How well do first-principles methods describe Pr2AuP2O (C2/m)?

### Volume
| source | value | notes |
|---|---|---|
| r²SCAN | 20.63 Å³/atom | calculated |
| experiment | 19.89 Å³/atom | 293 K, diffraction |